Calculated properties

CaC2-I in I4/mmm, at 10 GPa by r2SCAN => volume 14.1 Å³ per atom [experimental value: CaC2 (P-1) at ambient pressure: volume = 16.32 Å³/atom (diffraction)]
AlMo<sub>3</sub> in #221, using the Mo<sub>3</sub>Ni cell parameters by vdW-DF2 => density of states within about 0.2 eV of the Fermi level 0.820 states/eV per atom, mean Fermi velocity 4.273 10⁵ m/s
MgCu2-type V<sub>2</sub>Zr by PET-OMAD-S (machine-learned potential) (remark: without LO-TO splitting) => highest zone-center phonon frequency 278 cm⁻¹
CuAl in #187 by r2SCAN => volume 13.3 Å³ per atom [experimental value: CuAl (C2/m): volume = 14.03 Å³/atom (diffraction)]
Li<sub>2</sub>ICl in #123 by PBEsol => elastic Debye temperature 263.9 K
ZnTe (zinc telluride) by LDA => shear modulus (Hill average) 26.34 GPa, Young's modulus (Hill average) 68.27 GPa, elastic constant C11 78.59 GPa, elastic constant C12 44.23 GPa, elastic constant C44 35.09 GPa, Poisson's ratio (Hill average) 0.296 [experimental value: shear modulus = 23.5 GPa, Young's modulus = 64 GPa (zincblende, isotropic polycrystal average), C11 = 71.3 GPa (300 K), C12 = 40.7 GPa (cubic), C44 = 31.3 GPa (B3, single crystal, 295 K), Poisson's ratio = 0.3]
half-Heusler AlLiSi, (110) in-plane biaxial strain of +2% by HSE06 => theoretical band gap 0.41 eV
CuCdSi in #194 by PBE => density of states within about 0.2 eV of the Fermi level 0.387 states/eV per atom
tetragonal rutile tin dioxide, at a pressure of 1.5 GPa by PBE => hole mass (harmonic mean over directions) 1.427 m_e
wurtzite zinc sulfide, (0001) in-plane biaxial strain of +0.75% by Stillinger-Weber (force field) => lowest optical phonon at the zone centre (negative if imaginary) 85.94 cm⁻¹
Mo<sub>2</sub>Ta in #164 by r2SCAN => volume 16.3 Å³ per atom
TlO<sub>4</sub>Cl in #216 by PBE => volume 19.8 Å³ per atom [experimental value: volume = 18.36 Å³/atom (diffraction)]
Ga<sub>3</sub>AlP<sub>4</sub> in #121 by HSE06@PBE => theoretical band gap 2.28 eV
AlTi<sub>3</sub>B in #221 by PBEsol => bulk modulus 137 GPa
NiAs-type SnCu in P63/mmc by LDA => resistivity times mean free path, ρλ (in the basal plane) 8.358 10⁻¹⁶ Ω m², resistivity times mean free path, ρλ (along c) 10.05 10⁻¹⁶ Ω m²
RuAgRh2 in P3m1 by r2SCAN => elastic Debye temperature 348.4 K
AlB<sub>2</sub>P<sub>3</sub> in #44 by PBEsol => density 2.771 g/cm³, mean distance to the nearest neighbour 2.032 Å, lattice constant a 3.366 Å, lattice constant b 10.25 Å, lattice constant c 4.917 Å, mean distance from B to its 4 nearest neighbours 2.000 Å
MgGeS<sub>3</sub> in #148 by PBEsol => volume 18.8 Å³ per atom
B2 cobalt aluminide, [001] axis strained by +2%, remaining dimensions unchanged by optB88-vdW (remark: doubtful) => mean Fermi velocity 2.793 10⁵ m/s
AlSc<sub>3</sub>N<sub>4</sub> in #139, (001) in-plane biaxial strain of +0.5% by PBEsol => lattice constant a 4.426 Å, lattice constant c 8.670 Å, density 4.261 g/cm³, mean distance to the nearest neighbour 2.142 Å, shortest distance from N to its first shell of neighbours 2.083 Å, longest distance from N to its first shell of neighbours 2.252 Å
rutile-type silica by mBJ => hole mass (harmonic mean over directions) 1.436 m_e
Cu3La2AlO6 in C2/m by r2SCAN => density 5.490 g/cm³, mean distance to the nearest neighbour 1.930 Å, lattice constant a 6.041 Å, lattice constant b 10.54 Å, lattice constant c 5.995 Å, β of the conventional cell 110.3 °
hcp hafnium in #194 by PBEsol => elastic Debye temperature 242.2 K [experimental value: Debye temperature = 252 K (99.96% purity)]
GaBaSiH in #156 by PET-OMAD-S (machine-learned potential) => elastic constant C44 41.09 GPa, Poisson's ratio (Hill average) 0.206, longitudinal speed of sound in a polycrystal 4.454 km/s, transverse speed of sound in a polycrystal 2.709 km/s, elastic Debye temperature 328.2 K
MgO (magnesium oxide), under uniaxial strain of -1.6% in the [001] direction by rev-vdW-DF2 => mean electron effective mass 0.35 electron masses
NbRh3 in Pm-3m by LDA => formation energy -0.56 eV per atom
Li<sub>8</sub>S<sub>3</sub>O in #221 by r2SCAN (remark: doubtful: it includes the strain energy of another functional's geometry) => energy of mixing from Li2O and Li2S in the Fm-3m structure 87.89 meV/atom
Ge (germanium), (001) in-plane biaxial strain of +0.75% by PW91 => energy relative to the unstrained cell 0.931 meV/atom, mean in-plane stress, positive in tension 0.820 GPa
InTi<sub>2</sub>N MAX phase by MACE-MPA-0 (machine-learned potential) => volume 14.6 Å³ per atom
AlInN<sub>2</sub> in #156, (0001) in-plane biaxial strain of -0.8% by r2SCAN => volume 12.8 Å³ per atom
ZrTiN<sub>2</sub> in #187 by PBEsol => density 6.574 g/cm³, mean distance to the nearest neighbour 2.175 Å, lattice constant a 3.046 Å, lattice constant c 5.252 Å, mean distance from the Ti site to its 6 nearest neighbours 2.154 Å
Cu2O in Pn-3m, -1% biaxial strain in the (001) plane by SCAN => theoretical band gap 0.78 eV [experimental value: unstrained Cu2O (cuprite, Pn-3m): band gap = 2.2 eV]